Within hybrid DFT (HSE06), Ti2ZrRh (P4/mmm) is found to have a ΔHf of -0.46 eV per atom. Ca3Y2ScPt6 (C2) was studied in DFT (r2SCAN), where its cell volume per atom equals 21.7 Å^3/atom. BaAu3Ga2 (P6/mmm) was studied in MACE-MPA-0 (machine-learned potential), where its bulk modulus equals 65 GPa. Within PET-OMAD-S (machine-learned potential), ordered Cs0.5Rb0.5MgCl3 (Fm-3m) is found to have a ΔHf of -1.99 eV per atom. ordered Ba0.5Ca0.5Ga2O4 (Imm2) (at 20 GPa) was studied in DFT (PBEsol), where its minimum optical phonon frequency ω_min at the Γ point (imaginary modes negative) equals 95.84 cm⁻¹, its relative permittivity εr (electronic contribution, averaged over directions) equals 3.758 and its static refractive index n(0) averaged over directions equals 1.938. Within DFT (r2SCAN), Ta4CuGa (I422) is found to have a lattice constant a of 6.252 Å, a c-axis lattice parameter of 5.014 Å, a theoretical density of 14.52 g cm⁻³ and a mean nearest-neighbour distance of 2.618 Å. BaCdS2 (R-3m) was studied in DFT (PBEsol), where its harmonic average of the effective mass of holes over crystal directions equals 0.894 m₀, its elastic modulus C11 equals 30.82 GPa, its elastic modulus C12 equals 19.52 GPa, its elastic modulus C13 equals 24.99 GPa and its elastic modulus C33 equals 68.32 GPa. IrPSe (Pmn21) was studied in r²SCAN-L, where its ΔHf equals -0.63 eV per atom. Within DFT (r2SCAN), ordered In0.2Al0.8Sb (Cm) is found to have a relative permittivity εr (electronic contribution, averaged over directions) of 10.93 and a static refractive index n(0) averaged over directions of 3.305. Within DFT-LDA, Sn7C (Pm) (sheared by +1.8% between the [001] and [010] axes) is found to have an electronic DOS in a window of about ±0.2 eV centered on the Fermi energy of 0.235 states/eV per atom, a total energy per atom referenced to zero strain of 0.775 meV/atom and a shear stress σs of 0.493 GPa. Ba2ZrS2Te2 (I4/mmm) was studied in DFT (PBEsol), where its minimum optical phonon frequency ω_min at the Γ point (imaginary modes negative) equals 50.69 cm⁻¹. Within DFT (r2SCAN), LiNaNb2O6 (Pmm2) is found to have a ΔHf of -2.72 eV per atom. Within DFT (PBEsol), Sr2AuBiO6 (C2/m) (+0.8% biaxial strain in the (010) plane) (remark: without LO-TO splitting) is found to have a highest Γ-point phonon frequency of 659 cm⁻¹. CaCdOS (P63mc) was studied in DFT (r2SCAN), where its ΔHf equals -1.92 eV per atom. In experiments on MgSiO3 (Pbca) at ambient pressure, the volume is 10.39 Å³/atom (diffraction). Within rigid-ion Morse (force field), LiNbO3-type MgSiO3 (at 1.5 GPa) is found to have a cell volume per atom of 8.8 Å^3/atom. Within PET-OMAD-S (machine-learned potential), CuAl2Se4 (I-42m) is found to have a cell volume per atom of 22.5 Å^3/atom.